{"compound": "B2NSb", "space_group": "Cmm2", "method": "PBE+D3(BJ)", "volume [Å³/atom]": 14.8}
{"compound": "SbB₅N₆", "space_group": "P6̄m2, No. 187", "method": "r²SCAN+D3(BJ)", "density of states within about 0.4 eV of the Fermi level [states/eV per atom]": 0.149}
{"compound": "stishovite (silicon(IV) oxide)", "system": "pressure: 9 GPa", "measured": "SiO2 (P42/mnm) at ambient pressure: optical gap 8.75 eV (single crystal, 290 K, optical absorption threshold)", "method": "PBE+D3(BJ)", "calculated smallest direct gap [eV]": 5.798}
{"compound": "Bi3Sb3Se4S2", "space_group": "P3m1", "system": "at 4.5 GPa", "method": "r²SCAN+D3(BJ)", "density of states within about 0.4 eV of the Fermi level [states/eV per atom]": 0.133}
{"compound": "1T-titanium(IV) telluride", "space_group": "P3̄m1, No. 164", "system": "+1% equibiaxial strain in (0001)", "measured": "unstrained TiTe2 (CdI2 type, P-3m1): a = 3.764 Å (X-ray diffraction); unstrained TiTe2 (P-3m1): density 6.24 g/cm³", "method": "PBE+D3(BJ)", "lattice constant a [Å]": 3.736, "lattice constant c [Å]": 6.338, "density [g/cm³]": 6.570, "mean distance to the nearest neighbour [Å]": 2.755, "shortest distance from Te to its first shell of neighbours [Å]": 2.755, "longest distance from Te to its first shell of neighbours [Å]": 2.755}
{"compound": "BiI3", "system": "sheet", "method": "GGA-PBEsol", "electron affinity [eV]": 3.92}
{"compound": "2H-tantalum disulphide", "measured": "volume 19.18 Å³/atom (diffraction)", "method": "LDA", "volume [Å³/atom]": 17.9}
{"compound": "CLYC (caesium lithium yttrium chloride)", "system": "+1% equibiaxial strain in (110)", "measured": "unstrained Cs2LiYCl6 (Fm-3m): band gap 7.5 eV (estimate from optical spectroscopy)", "method": "HSE06@PBE", "calculated band gap [eV]": 6.54}
{"compound": "AlB2-type titanium diboride", "system": "pressure: 16 GPa", "method": "r²SCAN", "remark": "without LO-TO splitting", "highest zone-center phonon [cm-1]": 956}
{"compound": "AlBN₂", "space_group": "P3m1, No. 156", "method": "HSE06@PBE", "calculated band gap [eV]": 5.58}
{"compound": "tungsten(IV) selenide", "system": "2D sheet", "method": "GFN1-xTB (tight binding)", "remark": "without LO-TO splitting", "highest zone-center phonon [cm-1]": 310}
{"compound": "SnO2", "space_group": "I4/m", "measured": "SnO2 (rutile, P42/mnm): formation enthalpy -138.8 kcal/mol", "method": "GGA-PBEsol", "formation energy [eV/atom]": -1.69}